Task: estimate the HSE06 result for Li10N3Br (P-6m2) (+2% biaxial strain in the (0001) plane).
Answer: unit-cell edge length a 7.480 Å, unit cell dimension c 3.830 Å, density ρ 1.712 g/cm^3, average nearest-neighbor distance 2.049 Å, minimum distance from Br to its nearest neighbors 2.914 Å and longest Br–X distance (X = first-shell neighbor) 2.914 Å
Experiment gives unstrained Li10N3Br (P-6m2) a = 7.416, c = 3.865 Å (powder X-ray diffraction).

Q: What does HSE06 give for CePtIn₃ (#107)?
A: The net magnetization is 0.2 μB per atom.

Task: estimate the TPSS result for NiAs-type ScTe (P63/mmc) (remark: doubtful).
Answer: mean Fermi velocity ⟨vF⟩ 2.944 10⁵ m/s

Q: What does r²SCAN give for germanium ditelluride (#164) (remark: doubtful)?
A: The unit cell dimension c is 5.519 Å.

Q: What does r²SCAN give for Al3Ni2 (Immm) (-1% biaxial strain in the (100) plane)?
A: The mean atomic volume is 13 Å^3/atom.

Task: estimate the LDA result for Sc₃InGaN₅ (#44) (remark: doubtful).
Answer: directional harmonic mean hole mass ⟨1/mh*⟩⁻¹ 0.443 m0

Task: estimate the r2SCAN+rVV10 result for TiPt2In (Fm-3m) (on the lattice of TiNi2In).
Answer: average DOS within approximately ±0.2 eV of the Fermi level 0.664 states/eV per atom and mean Fermi velocity ⟨vF⟩ 4.352 10⁵ m/s

Task: estimate the HSE06 result for VCr (#221) (remark: doubtful: it includes the strain energy of another functional's geometry).
Answer: alloy formation energy referenced to the Im-3m phases of vanadium and chromium -99.19 meV per atom

Task: estimate the r²SCAN result for Zn₈SeTe₇ (#111) (remark: doubtful).
Answer: Tr(κL)/3 at 300 K 12.51 W/m·K, in-plane (⊥ c) lattice thermal conductivity at 300 K 12.72 W/m·K, κL along the c axis at 300 K 12.08 W/m·K and direction-averaged lattice contribution to the thermal conductivity at 300 K with every element isotopically pure 12.90 W/m·K

Q: What does DD-RSH-CAM give for mercuric cyanamide (#14) (+1.2% uniaxial deformation along [001])?
A: The calculated electronic band gap is 4.0 eV.

Q: What does PET-MAD-S 1.6 (machine-learned potential) give for In₄N₃Sb (#25)?
A: The heat of formation is 0.1 eV atom⁻¹.

Q: What does r2SCAN+D3(BJ) give for monoclinic diarsenic triselenide (-2% uniaxial deformation along [001])?
A: The mean atomic volume is 26 Å^3/atom.
Measurements on unstrained As2Se3 (P21/c) find a volume of 25.62 Å³/atom (diffraction).

Q: What does GFN1-xTB (tight binding) give for AlB₃N₄ (#215) (+1.5% uniaxial deformation along [111])?
A: The mean atomic volume is 7 Å^3/atom.

Q: What does EV93 give for CsBeBrCl₂ (#9) (remark: doubtful)?
A: The directional harmonic mean hole mass ⟨1/mh*⟩⁻¹ is 2.975 m0.

Task: estimate the HSE06 result for CaAuF₅ (#2) ((001) biaxial strain, ε = -0.5%).
Answer: calculated electronic band gap 4.6 eV

Q: What does r²SCAN give for Ca4Au2AsP (P2/m)?
A: The calculated electronic band gap is 0.3 eV.

Task: estimate the r2SCAN+D3(BJ) result for gamma-H4NBr (P4/nmm) (+1.5% uniaxial strain along [100]).
Answer: softest optical mode frequency at q = 0 (negative if unstable) 72.08 cm^-1

Task: estimate the r²SCAN result for Rb₃K₂AgSb₂ (#166).
Answer: heat of formation -0.5 eV atom⁻¹

Q: What does r²SCAN give for CaMg3Se4 (Cm) (at 2 GPa)?
A: The calculated minimum vertical band gap is 2.505 eV.

Q: What does WC give for CsLiCdS2 (I-4m2)?
A: The calculated electronic band gap is 2.0 eV.

Task: estimate the HSE06 result for Pb₃S₂Se (#139) (at a pressure of 1 GPa).
Answer: mean atomic volume 27 Å^3/atom

Task: estimate the r²SCAN result for TiMnRhGe (F-43m) (-0.8% biaxial strain in the (001) plane).
Answer: calculated minimum vertical band gap 0.497 eV

Task: estimate the r²SCAN result for FeRh₂In (#123) (-1.5% uniaxial deformation along [100]).
Answer: average DOS within approximately ±0.2 eV of the Fermi level 0.507 states/eV per atom, mean Fermi velocity ⟨vF⟩ 3.727 10⁵ m/s, spin polarisation near the Fermi level -36.13 %, highest spin magnetic moment among all atomic sites 3.477 μB, E(ε) − E(0) -0.319 meV per atom and uniaxial tensile stress (negative in compression) -0.718 GPa

Task: estimate the HSE06 result for CsMgCuSe₂ (#67).
Answer: mean atomic volume 30 Å^3/atom

Q: What does rev-vdW-DF2 give for ScRhAgAu (#47) (remark: doubtful: it includes the strain energy of another functional's geometry)?
A: The heat of formation is -0.6 eV atom⁻¹.

Task: estimate the LDA result for CdPb₃TeSSe₂ (#38) (remark: doubtful: it includes the strain energy of another functional's geometry).
Answer: heat of formation -0.4 eV atom⁻¹

Q: What does r²SCAN give for Cd₂Hg₂ZnTe₅ (#44)?
A: The directional harmonic mean hole mass ⟨1/mh*⟩⁻¹ is 0.116 m0.

Q: What does r²SCAN give for HgZn₃S₃Te (#156)?
A: The softest optical mode frequency at q = 0 (negative if unstable) is 28.47 cm^-1.

Task: estimate the GAM result for Sr₂AuSb (#123).
Answer: average DOS within approximately ±0.2 eV of the Fermi level 0.362 states/eV per atom, mean Fermi velocity ⟨vF⟩ 6.085 10⁵ m/s, Hill-averaged shear modulus GH 17.74 GPa, Young's modulus (Voigt–Reuss–Hill average) 44.57 GPa, relative energy vs. the Fm-3m polymorph 62.57 meV per atom and ν_VRH 0.256

Task: estimate the OFR2 result for In₃GaAlP₅ (#160).
Answer: directional harmonic mean hole mass ⟨1/mh*⟩⁻¹ 0.218 m0

Q: What does r²SCAN give for VNi5 (P-1)?
A: The unit-cell edge length a is 3.455 Å, the lattice parameter b is 4.307 Å, the unit cell dimension c is 4.980 Å, the density ρ is 8.912 g/cm^3, the average nearest-neighbor distance is 2.445 Å and the average distance from V to its 12 nearest neighbors is 2.471 Å.

Task: estimate the r²SCAN result for Ga₃AlPAs₃ (#38).
Answer: softest optical mode frequency at q = 0 (negative if unstable) 65.62 cm^-1